* GeSnO4 in P21/c: PBE computed electronic band gap 0.77 eV
* NiIrGe in P4/nmm: r2SCAN+rVV10 (remark: doubtful: the average over energy may be far from the value at the Fermi level itself, and can even change the other way) near-Fermi-level density of states (DOS, window half-width ≈ 0.4 eV) 0.789 states/eV per atom
* (001)-oriented Zn$_2$MgO$_3$ surface in Immm, No. 71, 18.0-Å-thick slab: PBE E$_{vac}$ − E$_{CBM}$ 4.52 eV
* WTaS$_2$Te$_2$ in Cm, No. 8, atomically thin sheet, 1L: vdW-DF-cx E$_f$ -0.49 eV atom⁻¹
* Ca2NCl in R-3m, (11-20) surface, 7.2 Å film: HSE06@PBE ionisation energy 3.55 eV
* MgGeO$_3$ in C2/m, No. 12: PBE+D3(BJ) computed electronic band gap 2.94 eV [measured: MgGeO3 (Pbca): optical gap 5.68 eV (polycrystal, 295 K, diffuse reflectance)]
* Li$_9$Ge$_4$ in P6$_3$/mmc, No. 194: PBE+D3(BJ) (remark: doubtful: it includes the strain energy of another functional's geometry) E$_f$ -0.41 eV atom⁻¹
* WNbTaP$_3$ in P3m1, No. 156: PBE lattice constant a 3.297 Å, lattice constant c 9.868 Å
* (001)-oriented AgTi$_2$ surface in I4/mmm, No. 139, 18.1-Å-thick slab: EAM (force field) surface energy σ 1.65 J m⁻²
* (110)-oriented cubic InN surface, 7.1-Å-thick slab: PBE E$_{vac}$ − E$_{CBM}$ 4.59 eV [measured: InN (P63mc): electron affinity 5.8 eV]
* HfZrTiN3 in Imm2, (010) surface, 6.7 Å film: PBEsol surface energy σ 1.57 J m⁻²
* AgAu$_3$ in C2/m, No. 12, neutral Ag vacancy (V$_{\mathrm{Ag}}$), Au-rich limit, 36-atom supercell: PBEsol defect formation enthalpy ΔH$_f$ 0.69 eV